Q: What does r2SCANh give for Ba2V2Te2O11 [No. 11]?
A: The computed electronic band gap is 4.39 eV.

Task: estimate the DFT (PBE) result for Pd3P2S8 [P-3m1].
Answer: computed electronic band gap 1.61 eV
Measurements on it find a band gap of 2.0 eV (trigonal layered kagome, single crystal, optical transmittance).

Q: What does HSE06+D3 give for spinel NiCr2O4 [No. 227] (remark: D3 may have made this false)?
A: The computed electronic band gap is 3.51 eV.
Experimentally, it has an optical gap of 1.8 eV (spinel, ceramic, 298 K, UV-Vis absorption).

Q: What does BLYP give for Cs2W3O9(TeO3) [No. 173]?
A: The computed electronic band gap is 2.89 eV.

Task: estimate the BLYP result for diopside (CaMgSi2O6).
Answer: computed electronic band gap 4.97 eV

Q: What does CAM-B3LYP give for orthorhombic Sb2Se3 [Pnma] (on the r2SCAN+rVV10 structure)?
A: The computed electronic band gap is 3.62 eV.
Measurements on it find a band gap of 1.2 eV (300 K).

Task: estimate the r2SCAN0 result for LiNO3 [R-3c].
Answer: computed electronic band gap 6.47 eV

Q: What does revPBE+D3 give for K2SiO3 [P21/c]?
A: The computed electronic band gap is 4.16 eV.

Q: What does an optimally tuned hybrid with spin-orbit coupling give for antifluorite Na2Se [No. 225] (geometry: r2SCAN-rVV10)?
A: The computed electronic band gap is 4.36 eV.

Q: What does rVV10 give for CsCdInTe3 [No. 15]?
A: The computed electronic band gap is 1.01 eV.
Experiment gives it a band gap of 1.78 eV (monoclinic).

Task: estimate the an optimally tuned hybrid with spin-orbit coupling result for bowieite (Rh2S3) (geometry: r2SCAN).
Answer: computed electronic band gap 0.75 eV
Experimentally, Rh2S3 (Pbcn) has a band gap of 0.8 eV (300 K, thermal activation).

Q: What does optB88-vdW give for spinel Tm2CdS4 (remark: 4f levels left out)?
A: The computed electronic band gap is 1.14 eV.
In experiments on it, the band gap is 2.4 eV (spinel).

Task: estimate the HSE06 hybrid DFT result for Cs3As [No. 185] (geometry: r2SCAN-rVV10).
Answer: computed electronic band gap 0.67 eV

Q: What does G₀W₀@r2SCAN give for NaInO2 [R-3m] (on the r2SCAN structure)?
A: The computed electronic band gap is 4.23 eV.
In experiments on it, the band gap is 3.9 eV (rhombohedral delafossite, powder, diffuse reflectance spectroscopy).

Q: What does r2SCAN+DMFT at 600 K with a fixed double counting, paramagnetic give for alpha-FeP4 (geometry: r2SCAN)?
A: The computed electronic band gap is 1.30 eV.
Experiment gives it a band gap of 0.32 eV (monoclinic, 300 K, thermal gap, twice the resistivity activation energy, resistivity vs temperature).

Task: estimate the G₀W₀@r2SCAN result for rutile MnF2 [No. 136] (structure optimized with r2SCAN+U).
Answer: computed electronic band gap 6.07 eV
In experiments on MnF2 (P42/mnm), the band gap is 9.0 eV (rutile).